| compound | case | method | net magnetization [μB/atom] | measured |
|---|---|---|---|---|
| tetragonal Heusler Rh$_{2}$CoSb | - | vdW-DF2 | 0.5 | saturation moment per atom = 0.65 μB (tetragonal D0_22 Heusler, single crystal, 2 K, magnetometry) |
| B2 CoSi | under uniaxial strain of -1.6% in the [001] direction | r²SCAN | 0.5 | - |